Simulation summary

At the r²SCAN+rVV10 level, tetragonal V2KTe2 in I4/mmm, no. 139 shows a volume of 25 Å³ per atom.

According to r²SCAN, the (013) surface of orthorhombic MgB12H10 in Imma, no. 74 (remark: may be polar) has a surface energy per unit area of 0.7 J m-2.

According to r²SCAN, Th2FeRuC2H2 in Pmmm has a volume of 13 Å³ per atom.

At the PBEsol+DMFT at 600 K with a fixed double counting, paramagnetic level, cubic Sn12Fe4ThSr3 in Pm-3n, no. 223 (double counting: fixed, bands: pbesol, kelvin: 600) shows a DMFT gap in the paramagnetic phase of 0.0 eV, a m*/m_band (DMFT) of 2.03, an electronic specific heat coefficient γ per formula unit from dynamical mean-field theory of 53.5 mJ/(mol K²), a largest long-lived local moment along one axis in paramagnetic DMFT of 1.07 Bohr magnetons and a largest equal-time local moment ⟨m_z²⟩^(1/2) from dynamical mean-field theory (DMFT) of 2.00 Bohr magnetons.

At the r²SCAN level, the (110) surface of tetragonal ZrO2 in I4/m, no. 87 shows a surface energy per unit area of 0.7 J m-2. In experiments on ZrO2 (monoclinic, P21/c), the mean surface energy is 1.9 J/m² (surface enthalpy, derived from experimental data).

According to r²SCAN, monoclinic Mo2Nb2Ba3O12 in C2/c, no. 15 has an E_form of -2.8 eV atom⁻¹.

At the r²SCAN+rVV10 level, the (51-1) surface of monoclinic Bi4Ag4Sr3Ba in C2/m, no. 12 shows a surface energy per unit area of 0.7 J m-2.

According to r²SCAN+U, the (10-11) surface of rhombohedral PdMn3F8 in R-3, no. 148 has a surface energy per unit area of 0.7 J m-2.

According to r²SCAN, trigonal Ni7Ba12Na2O27 in P321, no. 150 has a volume of 14 Å³ per atom.

According to HSE, orthorhombic NbFe2LiO6 in Pbcn, no. 60 has a computed electronic band gap of 3.3 eV.

At the r²SCAN+U level, rhombohedral OsCu2SbO6 in R-3, no. 148 shows a net magnetization after relaxing the spin orientations of 0.00 T and a resultant moment per magnetic site with spin orientations relaxed of 0.00 Bohr magnetons.

According to DD-RSH-CAM with spin-orbit coupling, hexagonal Y2SrO4 in P-6, no. 174 has a computed electronic band gap of 6.2 eV. In experiments on Y2SrO4 (Pnma), the band gap is 6.1 eV (vacuum-ultraviolet reflectance).

At the r²SCAN level, Y3Fe4Ge2Si4 in Cmmm (remark: the magnetic order is undecided) shows a magnetic moment of 0.0 Bohr magnetons per atom.

According to r²SCAN+DMFT at 600 K with a fixed double counting, orthorhombic RuSb in Pnma, no. 62 (double counting: fixed, bands: r2scan, kelvin: 600) has a minimum of the magnetic-ion character at the VBM and at the CBM (DMFT, 0 if gapless or if the gap is set by a wide band) of 0.00 %.

At the r²SCAN level, Be2GeON2 in P63mc shows a volume of 9 Å³ per atom.

At the r²SCAN+rVV10 level, tetragonal Mo3PN4 in P-42c, no. 112 shows a computed electronic band gap of 0.0 eV.

At the r²SCAN level, the (01-15) surface of Sr3N2 in R-3c shows a surface energy per unit area of 0.8 J m-2.

At the spin-polarised G0W0 from HSE06 (with r²SCAN+U's spin-orbit coupling added) level, monoclinic Mn2Cu3SbO6 in C2/m, no. 12 (start: HSE06) shows a QP band gap E_g (G0W0/HSE06, with SOC) of 2.66 eV, an exchange splitting of the conduction band minimum from G0W0 on top of HSE06 including spin-orbit coupling of 0.00 eV and a HSE06+G0W0+SOC energy of the lowest empty d level relative to the conduction band minimum of 2.86 eV.

At the r²SCAN+rVV10 level, the (110) surface of zinc-blende LiF in F-43m shows an ionization energy of 8.3 eV. Measurements on LiF (Fm-3m) find an ionisation energy of 12.3 eV (approximate; called work function, vacuum level to valence band top).

According to r²SCAN+rVV10, monoclinic SnTl4S3 in Cc, no. 9 has a crystal density of 7.73 g/cc and an E_coh per atom of 3.20 eV atom⁻¹. Experiment gives SnTl4S3 (tetragonal, P4/ncc) a density of 7.84 g/cm³.

At the LAK level, monoclinic ZnSi3P2 in C2, no. 5 shows an E_form of -0.3 eV atom⁻¹.

According to r²SCAN, tetragonal Ti11PbN11 in P4/nmm, no. 129 has a shear modulus of 81 GPa and a Young's modulus E of 198 GPa.

At the r²SCAN+rVV10 level, rhombohedral HfNiS3 in R-3m, no. 166 shows an E_form of -1.2 eV atom⁻¹.

According to derived from diffusion Monte Carlo on cohesion (with LDA's fixed nodes) and from the RPA on formation and cohesion (on r²SCAN's orbitals), SiO2 in I-42d has a cohesive energy missed by the RPA of 0.34 eV atom⁻¹.